carbon (space group Fmmm) (+1% uniaxial strain along [100]) was studied in GFN1-xTB (tight binding) (remark: without LO-TO splitting), where its top optical phonon equals 1484 cm-1. Experiment gives C (Fmmm) a highest zone-centre phonon of 1584 cm⁻¹ (nanostructure, Raman).